DFT results

formula	space group	system	method	volume [Å3/atom]	observed
La3RuZn2	P4/mmm	-	r2SCAN	25.2	-
GaB3PAs3	Cm, no. 8	-	HSE06	15.1	-
In2Al2PSb2As	C2, no. 5	-	PET-OMAD-S (machine-learned potential)	27.5	-
TiTaB2	Amm2	-	r2SCAN+rVV10	10.8	-
Cu3Sn	I4/mmm, no. 139	-	LDA	13.5	Cu3Sn (Cmcm): volume = 14.29 Å³/atom (293 K, diffraction)
Ca2Hg2SiGe	P-6m2, no. 187	-	PET-OMAD-S (machine-learned potential)	22.9	-
SrAlO3	Pm-3m, no. 221	-	BEEF-vdW	11.4	-
Co3Al2Si	P4/mmm	-	r2SCAN	11.0	-
CoIn4	Pm-3m, no. 221	-	LDA	23.2	-
YAu4Ag2	I4/mmm, no. 139	-	LDA	18.3	-
Ca2N2F	C2/c, no. 15	+1% equibiaxial strain in (001)	PBEsol	14.7	-
Pb2Ge7Si3	P3m1, no. 156	-	LDA	23.9	-
Sr4NiPtZn2N2	I4/mmm	-	HSE06	21.9	-
As2SSe2	R-3m, no. 166	-	optB86b-vdW	22.2	-
V3Mo	P4/mmm, no. 123	-	LDA	13.1	-
In4Se3S	R3m	at 1 GPa	r2SCAN+D4	28.0	-
kesterite Cu2ZnGeS4	I-4	-	MACE-MPA-0+D3(BJ) (machine-learned potential)	18.4	-
NiCu3	Pmmm, no. 47	-	MS1	11.0	-
Bi4Te3S3	Pmn2_1, no. 31	-	rVV10	32.5	-
YPd	Cmcm, no. 63	+1.2% [010] uniaxial strain	HSE03	22.6	-
cadmium thiogallate	P-42m, no. 111	-	PBEsol	22.1	CdGa2S4 (I-4): volume = 22.37 Å³/atom (diffraction)
rock-salt ZnO	Fm-3m	-	vdW-DF3-opt1	9.8	ZnO (P63mc): volume = 11.90 Å³/atom (293 K, diffraction)
zinc-blende SiGe	F-43m	-	MACE-MPA-0 (machine-learned potential)	21.7	-
Al5P3AsSb	R3m, no. 160	-	PBEsol	22.5	-
Pb4Cd2S3Se3	C2/m	-	HSE06	26.0	-
K2SnGeBr6	R3, no. 146	-	MACE-MPA-0+D3(BJ) (machine-learned potential)	34.2	-
beta-beryllium oxide	-	-	N12	7.0	volume = 6.97 Å³/atom (diffraction)
Ba2CaTaS6	C2/m	-	PBEsol	24.7	-
CaC4Se4	I4_1/amd, no. 141	-	AM05	27.4	-
CdZn3S3Te	P3m1	-	Stillinger-Weber (force field)	23.3	-
WMoRuPt	Pmmm, no. 47	-	PBEsol	14.7	-
rock-salt indium nitride	Fm-3m, no. 225	-	PET-MAD-S 1.6 (machine-learned potential)	12.6	InN (P63mc): volume = 15.39 Å³/atom (diffraction)